Calculated properties

crystal	symmetry	theory	atomic volume [Å3/atom]	experiment
corundum-type Ti2O3	-	MACE-MPA-0 (machine-learned potential)	11	volume = 10.53 Å³/atom (diffraction)
CaMg7Si4	P-43m, no. 215	MACE-MPA-0+D3(BJ) (machine-learned potential)	21	-
cubic SrSnO3	Pm-3m	r²SCAN	13	SrSnO3 (Pnma): volume = 13.07 Å³/atom (diffraction)
zinc-blende SiGe	F-43m	rSCAN	21	-
ordered WS1.5Se0.5	P2/m, no. 10	PET-MAD-S 1.6+D3(BJ) (machine-learned potential)	19	-
ordered TiCl1.5Br1.5	Pm, no. 6	optB88-vdW	26	-
ordered CdSe0.75S0.25	P-43m, no. 215	PBE	29	-
InSb	-	PBEsol	34	volume = 33.98 Å³/atom (diffraction)
face-centered tetragonal In	-	optB88-vdW	28	volume = 26.02 Å³/atom (diffraction)
ordered Hf0.25Ti0.75N	C2/m, no. 12	r²SCAN	10	-
tetragonal LaVO4	I4_1/amd, no. 141	PBEsol	15	LaVO4 (P21/c): volume = 13.91 Å³/atom (diffraction)
FeB-type TiSi	Pnma, no. 62	PBEsol	15	-
FePt2Ni	C2/m, no. 12	r²SCAN	14	-
Ta2NbVO10	Pm, no. 6	PBE	17	-
TiPdSi2	Pmc2_1, no. 26	PBE	15	-
FeCo8Se6S2	I4/mmm, no. 139	PBE	16	-
CsTiBr3	P6_3/mmc, no. 194	PET-OMat-S (machine-learned potential)	33	volume = 32.27 Å³/atom (diffraction)
Ga2Al2PN3	Fmm2, no. 42	SevenNet-l3i5 (machine-learned potential)	13	-
MnBi	P6_3/mmc, no. 194	PBEsol	22	volume = 24.50 Å³/atom (diffraction)
ordered In0.8Ga0.2Sb	Imm2, no. 44	SevenNet-0 (machine-learned potential)	35	-
K3SbSe4	R3c	PBEsol	32	volume = 31.74 Å³/atom (diffraction)
gamma′-Fe3PdN	-	SevenNet-l3i5 (machine-learned potential)	12	-
ordered GeTe0.75S0.25	Pm-3m, no. 221	PET-MAD-S 1.6 (machine-learned potential)	25	-
ordered SnS0.5Te0.5	R-3m, no. 166	PBEsol	27	-